First-principles data

We ran WC on fcc Pt and found that its V/N is 15.2 A^3/atom. In experiments on it, the volume is 15.09 Å³/atom (diffraction). When MgSrCa2Si2 (P21/c) (2 + 2 superlattice) is calculated with PET-OMat-S+D3(BJ) (machine-learned potential), the V/N is 25.7 A^3/atom. We ran PBE on bcc V and found that its V/N is 13.5 A^3/atom. Experimentally, it has a volume of 13.86 Å³/atom (diffraction). We ran r2SCAN on Ag3Al3Li2 (Pmmm) (1 + 1 superlattice) and found that its V/N is 15.7 A^3/atom. We ran r2SCAN on GaWB (Cmcm) and found that its V/N is 11.6 A^3/atom. When ordered Cd0.25Zn0.75Se0.5Te0.5 (P3m1) is calculated with LDA, the V/N is 25.6 A^3/atom. We ran PET-OMat-S (machine-learned potential) on CdLiB2 (P-6m2) (1 + 1 superlattice) and found that its V/N is 12.6 A^3/atom. When Mg2TeSe (P4/nmm) (2 + 2 superlattice) is calculated with SevenNet-l3i5 (machine-learned potential), the V/N is 23.8 A^3/atom. When Al2YLaO6 (R-3) (2 + 2 superlattice) is calculated with BLYP, the V/N is 11.2 A^3/atom. We ran PET-MAD-S 1.6 (machine-learned potential) on WHfN2 (P-6m2) and found that its V/N is 10.6 A^3/atom. When Cu2Pt2RuCoTi2 (Pmmm) (2 + 2 superlattice) is calculated with PBEsol, the V/N is 13.1 A^3/atom. When ZnSiN2 (P3m1) is calculated with PET-MAD-S 1.6 (machine-learned potential), the V/N is 10.4 A^3/atom.